We ran DFT-HSE06 on CdZrNi2 (space group P4/mmm) (remark: without LO-TO splitting) and found that its top zone-centre optical mode is 217 cm⁻¹. We ran DFT-PBEsol on tetragonal Mg$_8$Cu$_2$AlZn (space group P422, no. 89) (remark: without LO-TO splitting) and found that its top zone-centre optical mode is 301 cm⁻¹. We ran DFT-PBEsol on trigonal YGa$_4$ScN$_6$ (space group P3m1, no. 156) (remark: without LO-TO splitting) and found that its top zone-centre optical mode is 728 cm⁻¹. We ran GFN1-xTB (tight binding) on monoclinic ordered Sn$_{0.125}$Si$_{0.875}$ (space group Cm, no. 8) ((001) in-plane biaxial strain of -0.8%) (remark: without LO-TO splitting) and found that its top zone-centre optical mode is 477 cm⁻¹. We ran DFT-r2SCAN on MgZn2SSe2 (space group Cmc21) (remark: without LO-TO splitting) and found that its top zone-centre optical mode is 341 cm⁻¹. When HgSn2ZnTe4 (space group C2/m) is calculated with DFT-PBEsol (remark: without LO-TO splitting), the top zone-centre optical mode is 134 cm⁻¹. We ran PET-OMat-S (machine-learned potential) on rhombohedral CdSnAsSb (space group R3m, no. 160) (remark: without LO-TO splitting) and found that its top zone-centre optical mode is 208 cm⁻¹. When tetragonal ordered FrNaTe$_{0.75}$Se$_{0.25}$ (space group I4mm, no. 107) (uniaxially strained by +1% along [110]) is calculated with DFT-r2SCAN (remark: without LO-TO splitting), the top zone-centre optical mode is 184 cm⁻¹. When hexagonal TiRhAs (space group P-62m, no. 189) is calculated with DFT-PBEsol (remark: without LO-TO splitting), the top zone-centre optical mode is 277 cm⁻¹. We ran DFT-PBEsol on cubic WRu$_2$Cu (space group Fm-3m, no. 225) (remark: without LO-TO splitting) and found that its top zone-centre optical mode is 228 cm⁻¹. We ran DFT-PBEsol on trigonal Cs$_6$OPo$_2$ (space group P-3m1, no. 164) (remark: without LO-TO splitting) and found that its top zone-centre optical mode is 212 cm⁻¹. We ran DFT-HSE06 on NaPd3B (space group P6/mmm) (remark: without LO-TO splitting) and found that its top zone-centre optical mode is 590 cm⁻¹. When 3R-AgInO$_2$ (uniaxially strained by -1% along [11-20]) is calculated with DFT-HSE06 (remark: without LO-TO splitting), the top zone-centre optical mode is 618 cm⁻¹. Experiment gives unstrained AgInO2 (3-layer polytype, R-3m) a highest zone-centre phonon of 614 cm⁻¹ (powder, Raman). When tetragonal Ir$_5$CuAl$_4$ (space group P4/mmm, no. 123) is calculated with DFT-PBEsol (remark: without LO-TO splitting), the top zone-centre optical mode is 451 cm⁻¹. When monoclinic Ca$_2$MgN$_2$ (space group C2/m, no. 12) is calculated with MACE-MPA-0 (machine-learned potential) (remark: without LO-TO splitting), the top zone-centre optical mode is 523 cm⁻¹. We ran SevenNet-0 (machine-learned potential) on trigonal PbZrP$_2$O$_8$ (space group P-3m1, no. 164) (remark: without LO-TO splitting) and found that its top zone-centre optical mode is 1124 cm⁻¹. When cubic V$_6$RhSi (space group Pm-3, no. 200) is calculated with DFT-HSE06 (remark: without LO-TO splitting), the top zone-centre optical mode is 335 cm⁻¹. When MgLa3O (space group Pm-3m) is calculated with vdW-DF3-opt2 (remark: without LO-TO splitting), the top zone-centre optical mode is 336 cm⁻¹. When tetragonal AgCuSn$_2$ (space group P4/mmm, no. 123) is calculated with HSEsol (remark: without LO-TO splitting), the top zone-centre optical mode is 121 cm⁻¹. We ran DFT-PBEsol on monoclinic KSeO$_2$F (space group P2$_1$/m, no. 11) (uniaxially strained by +1.6% along [100]) (remark: without LO-TO splitting) and found that its top zone-centre optical mode is 880 cm⁻¹. When cubic Ca$_3$GaO (space group Pm-3m, no. 221) ((001) in-plane biaxial strain of -1.6%) is calculated with DFT-HSE06 (remark: without LO-TO splitting), the top zone-centre optical mode is 323 cm⁻¹. We ran DFT-PBEsol on trigonal Rb$_2$InScS$_4$ (space group P-3m1, no. 164) (remark: without LO-TO splitting) and found that its top zone-centre optical mode is 339 cm⁻¹. When monoclinic Ta$_2$CuPdAl$_2$ (space group C2/m, no. 12) is calculated with EAM (force field) (remark: doubtful: it relaxed to a cell whose proportions differ from the given one's by over 8%; without LO-TO splitting), the top zone-centre optical mode is 434 cm⁻¹. We ran DFT-PBEsol on zinc-blende MgSe (space group F-43m) (remark: without LO-TO splitting) and found that its top zone-centre optical mode is 271 cm⁻¹. We ran DFT-HSE06 on cubic NbN (space group Pm-3m, no. 221) (lattice fixed to that of NbO) (remark: without LO-TO splitting) and found that its top zone-centre optical mode is 550 cm⁻¹. When trigonal BaZrSb$_2$O$_8$ (space group P-3m1, no. 164) (lattice fixed to that of BaZrP$_2$O$_8$) is calculated with DFT-r2SCAN (remark: without LO-TO splitting), the top zone-centre optical mode is 1100 cm⁻¹. When trigonal Zr$_2$C (space group P-3m1, no. 164) is calculated with DFT-PBEsol (remark: without LO-TO splitting), the top zone-centre optical mode is 561 cm⁻¹. When hexagonal ScLuO$_3$ (space group P-6m2, no. 187) is calculated with DFT-PBEsol (remark: without LO-TO splitting), the top zone-centre optical mode is 695 cm⁻¹. We ran HISS+SOC on tetragonal ordered In$_{0.5}$Al$_{0.5}$P (space group I-42d, no. 122) (remark: without LO-TO splitting) and found that its top zone-centre optical mode is 453 cm⁻¹. When AgCuIn (space group I4mm) is calculated with DFT-PBEsol (remark: without LO-TO splitting), the top zone-centre optical mode is 164 cm⁻¹. We ran PET-OMat-S (machine-learned potential) on tetragonal CaCrMnP$_2$ (space group I-4m2, no. 119) ((100) in-plane biaxial strain of -3%) (remark: without LO-TO splitting) and found that its top zone-centre optical mode is 417 cm⁻¹. We ran PET-MAD-S 1.6 (machine-learned potential) on triclinic ordered Ge$_{0.5}$SiSn$_{0.5}$PbC$_2$ (space group P1, no. 1) (+1% axial strain along [001] at fixed cross-section) (remark: without LO-TO splitting) and found that its top zone-centre optical mode is 720 cm⁻¹.